rhombohedral CdPSe3 (R-3), +1% isotropic strain within the (0001) plane by r2SCAN+D3(BJ) → energy relative to the unstrained cell 1.488 meV/atom, mean in-plane stress, positive in tension 1.079 GPa
SnGe2Te3 (P-3m1) by LDA → calculated smallest direct gap 0.279 eV
rhombohedral ordered Ge0.25Si0.75 (R3m) by SCAN → calculated smallest direct gap 1.383 eV
monoclinic LiMnO2 (P2/c), at 4 gigapascals by CHGNet 0.3.0 (machine-learned potential) → volume 9.2 Å³ per atom [expt.: LiMnO2 (Pmmn) at ambient pressure: volume = 9.23 Å³/atom (diffraction)]
Ga6N5P (Cm), +3% uniaxial strain along [010] by PBEsol → lattice constant a 17.00 Å, lattice constant b 3.378 Å, lattice constant c 5.347 Å, density 5.617 g/cm³, mean distance to the nearest neighbour 1.981 Å, shortest distance from P to its first shell of neighbours 2.224 Å
bulk Janus 3R-MoSSe by PET-MAD-S 1.6 (machine-learned potential) (remark: doubtful: it includes the strain energy of another functional's geometry) → energy of formation -0.85 eV per atom
tetragonal Hf3NbO8 (P-4m2) by PBE → lowest optical phonon at the zone centre (negative if imaginary) -69.45 cm⁻¹
tetragonal BaSrHf2O6 (I-42m) by PBE → volume 14.4 Å³ per atom